| Compound | Symmetry | System | measured | Theory | Remark | Result |
|---|---|---|---|---|---|---|
| CsAgTe | #129 | - | - | HSE06 | - | formation enthalpy -0.74 eV atom⁻¹ |
| Cr2GaC | #160 | - | - | MACE-MPA-0 (machine-learned potential) | - | Voigt–Reuss–Hill shear modulus 78.25 GPa; Young's modulus E in the Hill approximation 204.4 GPa; C11 309.6 GPa; C12 102.8 GPa; C13 116.4 GPa; C33 291.1 GPa |
| AuAg2Zn | P4/mmm | - | - | GGA-PBEsol | - | D(E) averaged from about 0.2 eV below to about 0.2 eV above EF 0.286 states/eV per atom; average electron speed at the Fermi level 11.18 10⁵ m/s; Voigt–Reuss–Hill shear modulus 32.38 GPa; Young's modulus E in the Hill approximation 89.69 GPa; C11 152.5 GPa; C12 125.1 GPa |
| HfNbSi | #46 | - | - | r²SCAN | - | D(E) averaged from about 0.2 eV below to about 0.2 eV above EF 0.548 states/eV per atom |
| ordered Hg0.75Zn0.25S | #38 | at 2 gigapascals | - | PET-OMat-S (machine-learned potential) | - | volume 24.3 Å³/atom |
| SrZnNiSi2N | F222 | - | - | r²SCAN | - | D(E) averaged from about 0.4 eV below to about 0.4 eV above EF 0.320 states/eV per atom; Γ-point frequency of the computational cell's topmost phonon branch 971.4 1/cm; energy of mixing ΔE_mix (reference states: SrNi2Si2N and SrZn2Si2N, both in space group I4/mmm) 21.7 meV atom⁻¹ |
| Cd3HgTl4Cl4 | #121 | (001) biaxial strain, ε = +1.2% | - | r²SCAN | - | E_strained − E_unstrained 1.163 meV atom⁻¹; mean in-plane stress (negative in compression) 0.517 GPa |
| TiRuAl4 | #65 | - | - | GGA-PBEsol | - | calculated energy gap 0.00 eV |
| ScI3 | R-3 | - | - | LDA | - | calculated minimum direct band gap 2.025 eV |
| Pt2AgIn | #123 | - | - | HSE06 | - | formation enthalpy -0.44 eV atom⁻¹ |
| Y2RhSi | #38 | - | - | MACE-MPA-0 (machine-learned potential) | - | frequency of the lowest Γ-point optical mode (negative values denote imaginary frequencies) 107.9 1/cm |
| ordered Cd0.25Zn0.75O | #115 | uniaxial strain ε = +0.5% along [001] | - | GGA-PBEsol | without LO-TO splitting | highest Γ-point phonon frequency 523 1/cm |
| TaZnBi | #139 | - | - | PET-OMat-S (machine-learned potential) | - | Voigt–Reuss–Hill shear modulus 34.23 GPa; Young's modulus E in the Hill approximation 89.19 GPa; C11 124.3 GPa; C12 86.74 GPa; C13 47.09 GPa; C33 92.91 GPa |
| CaLaPdZn2 | #44 | (100) biaxial strain, ε = -1.2% | - | r2SCAN+SOC | - | volume 22.1 Å³/atom |
| VMoC2 | #160 | - | - | GGA-PBEsol | - | bulk modulus B0 345 GPa |
| Lu3N2 | #166 | - | - | GGA-PBEsol | - | D(E) averaged from about 0.2 eV below to about 0.2 eV above EF 0.524 states/eV per atom; polarization-averaged intraband plasma energy 3.157 eV; basal-plane Drude plasma energy ħω_p 3.633 eV; c-axis Drude plasma frequency 1.871 eV; ⟨ρλ⟩ (orientational average) 18.96 10⁻¹⁶ Ω m²; ρλ perpendicular to the c-axis 14.17 10⁻¹⁶ Ω m² |
| Na2AgBr3 | Immm | on the lattice of Na2AgCl3 | - | HSE06 | - | calculated minimum direct band gap 4.465 eV |
| MgLuAlO4 | #74 | uniaxial strain ε = +2% along [010] | - | r²SCAN | without LO-TO splitting | highest Γ-point phonon frequency 673 1/cm |
| TaPtGe | #11 | - | - | vdW-DF-cx | - | D(E) averaged from about 0.2 eV below to about 0.2 eV above EF 0.397 states/eV per atom |
| MgIn2Sc3Cu6 | #71 | - | - | GGA-PBEsol | - | volume 15.7 Å³/atom |
| YO2 | #2 | - | - | r2SCAN+rVV10+SOC | - | D(E) averaged from about 0.2 eV below to about 0.2 eV above EF 0.499 states/eV per atom |
| Ti4CoPd | #123 | - | - | GGA-PBEsol | - | magnetization M 0.07 μ_B/atom |
| HfZrIr2As2 | #115 | - | - | r2SCAN+rVV10 | - | formation enthalpy -1.02 eV atom⁻¹ |
| hexagonal FeGe | P6/mmm | - | ordered moment 1.7 μB (for Fe, roughly) | GGA-PBEsol | - | D(E) averaged from about 0.2 eV below to about 0.2 eV above EF 0.794 states/eV per atom; spin polarization near the Fermi level -57.56 %; largest on-site spin moment 1.356 Bohr magnetons |
| RuRh2 | #71 | - | - | LDA | - | volume 13.2 Å³/atom |
| Zn3V2O8 | P-1 | - | Zn3V2O8 (Cmce): density 5000 kg/m³, or 5 g/cm³ | r²SCAN | - | cell length a 5.247 angstrom; unit-cell parameter b 5.276 angstrom; cell parameter along the c axis 6.722 angstrom; theoretical density 4.425 g cm⁻³; ⟨dNN⟩ 1.767 angstrom; shortest bond length from V to its first coordination sphere 1.665 angstrom |
| Ba2ScO3 | #71 | uniaxial strain ε = -0.75% along [001] | - | r²SCAN | - | D(E) averaged from about 0.2 eV below to about 0.2 eV above EF 0.123 states/eV per atom; E_strained − E_unstrained 0.435 meV atom⁻¹; stress along the uniaxial loading direction (positive for tension) -1.018 GPa |
| HfSnSe4 | #164 | 1/1 SL | - | r2SCAN+rVV10 | - | volume 25.8 Å³/atom |
| Pb2Sn2HgTe5 | Cm | - | - | r2SCAN+SOC | - | formation enthalpy -0.29 eV atom⁻¹ |
| ordered Ta0.5Nb0.5Mo2 | #164 | - | - | HSE06 | - | D(E) averaged from about 0.2 eV below to about 0.2 eV above EF 0.477 states/eV per atom |
| HfNbC2 | R-3m | +2% biaxial strain in the (11-20) plane | - | GGA-PBEsol | - | bulk resistivity at room temperature 21.7 μΩ·cm |
| ScCoRhSi2 | #119 | - | - | AM05 | - | volume 14.2 Å³/atom |